Simulation summary

compound, symmetry, functional, bulk modulus [GPa], measured
Sb2TeSe2, "R3m, no. 160", r2SCAN+rVV10, 34, -
ordered CuAlTe1.5S0.5, "C2, no. 5", r2SCAN+rVV10, 65, -
Na3PS4 (sodium thiophosphate), "I-43m, no. 217", r2SCAN+rVV10, 29, -
K2ZnTe2, "P-4m2, no. 115", r2SCAN+rVV10, 27, -
ZrV, Fd-3m, r²SCAN, 123, -
Sc2Os3Ir, P63/mmc, r²SCAN, 246, -
CaCu3Sn4O12, "Im-3, no. 204", r2SCAN+U+rVV10, 207, -
MnFeB2, "Amm2, no. 38", r²SCAN, 240, -
CaZn2O3, "Imm2, no. 44", r²SCAN, 117, -
Ba3Br4Cl2, P1, r2SCAN+rVV10, 34, -
RbSbF6 (rubidium hexafluoroantimonate), "R-3, no. 148", r²SCAN, 18, -
Sr2Zn3As2O2, "I4/mmm, no. 139", r²SCAN, 75, -
Ag3TeS, "P-1, no. 2", r2SCAN+rVV10, 37, -
cubic perovskite cesium calcium chloride, -, r2SCAN+rVV10, 30, "bulk modulus 25.3 GPa (cubic perovskite, 290 K, high-pressure neutron powder diffraction)"
Cs3Li2Cl5, Imm2, r2SCAN+rVV10, 22, -
BaSbO2I, "Cmcm, no. 63", r²SCAN, 39, -
HfBi, "Cmcm, no. 63", r2SCAN+rVV10, 98, -
Cu2MgSnTe4, "I-42m, no. 121", GGA-PBEsol, 49, -
MnNbOF5·4H2O, P21, r2SCAN+U+rVV10, 20, -
kyanite (Al2SiO5), P-1, r²SCAN, 192, "bulk modulus 193 GPa (kyanite, K' = 4)"
SrPd4Si, "Pnma, no. 62", r²SCAN, 101, -
SmNiGa4, "Cmcm, no. 63", GGA-PBEsol, 97, -
NaSr3SbO6, R-3c, r²SCAN, 99, -
beta-CdP2, P43212, r²SCAN, 62, -
12R-Rb2LiFeF6, R-3m, r2SCAN+U, 46, -
Ti2CN, "R-3m, no. 166", r²SCAN, 281, -
FeSi, Pm-3m, r²SCAN, 271, "bulk modulus 225 GPa (powder, experimental equation of state to 67 GPa)"
bayerite aluminum hydroxide, "P21/c, no. 14", r2SCAN+rVV10, 63, Al(OH)3 (phase not stated): bulk modulus 49 GPa
Ba3Ti3O8, "C2/m, no. 12", r²SCAN, 145, -
zinc-blende ZnSe, -, r²SCAN, 65, bulk modulus 62.4 GPa (zincblende)
La2BiO2, "I4/mmm, no. 139", r²SCAN, 64, -
Sc3Au4Zn2, "I4/mmm, no. 139", r²SCAN, 116, -